Calculated properties

PET-OMat-S (machine-learned potential) run on CoAgAl in P3m1 finished: E_form = 0.1 eV per atom
PBEsol run on Mg1 O4 Pt1 Ti1 in Imma finished: maximum first-shell bond length around magnesium = 2.062 Å
PBE run on Ga2 O4 Pb1 in Cc, -1.5% isotropic strain within the (001) plane finished: calculated minimum direct band gap = 3.526 eV
HSE06@PBE run on lithium iodate in P6₃, -2% isotropic strain within the (0001) plane finished: calculated minimum direct band gap = 5.002 eV
MS2 run on double perovskite Ba₂MnMoO₆ finished: calculated Eg = 0.0 eV
PBEsol run on Li2 O6 Sb1 V1 in R3̄, lattice fixed to that of Li₂SbNbO₆ finished: average nearest-neighbor distance = 1.940 Å, mean V-site bond distance (CN = 6) = 1.899 Å
PBEsol run on In5 Ni3 Sb1 Sn3 in Amm2 finished: volume per atom = 22 Å³ per atom
PBEsol run on Pt5InAl in P4/mmm finished: volume per atom = 16 Å³ per atom
PBEsol run on vanadium in Im3̄m, under 6 GPa finished: volume per atom = 13 Å³ per atom [observed: V (Im-3m) at ambient pressure: volume 13.85 Å³/atom (diffraction)]
AM05 run on L12 lanthanum tristannide finished: lowest optical-branch frequency at the BZ center (negative for an imaginary mode) = 64.89 cm-1
PBE run on ordered Sc₀.₇₅In₀.₂₅N in C2/m, +1.5% isotropic strain within the (001) plane (remark: without LO-TO splitting) finished: ω_max(Γ) = 584 cm-1
r2SCAN run on ordered W₀.₅Mo₀.₅N in P3m1 finished: volume per atom = 10 Å³ per atom
PBEsol run on Ag2 Pb1 S4 Sn1 in C2/m, uniaxially strained by +0.8% along [100] finished: N(E) within ~0.2 eV of EF = 0.216 states/eV per atom, E(ε) − E(0) = 0.224 meV/atom, σ (uniaxial, tension positive) = 0.477 GPa
GFN1-xTB (tight binding) run on Mo1 Re1 S8 W2 in P3m1, -2.4% isotropic strain within the (0001) plane (remark: doubtful: it relaxed to a cell whose proportions differ from the given one's by over 8%) finished: N(E) within ~0.4 eV of EF = 0.247 states/eV per atom, E(ε) − E(0) = 13.90 meV/atom, mean in-plane normal stress in the tension-positive convention = -5.314 GPa
PBE run on ordered Ge₁.₅Si₁.₅N₄ in Cc, under 5 GPa (remark: doubtful) finished: reciprocal of the direction-averaged inverse hole effective mass = 1.398 m_0
PBEsol run on lithium aluminum telluride in R3m finished: cell parameter a = 4.331 Å, c-axis lattice parameter = 21.63 Å, mass per unit volume = 4.099 g cm⁻³, average nearest-neighbor distance = 2.584 Å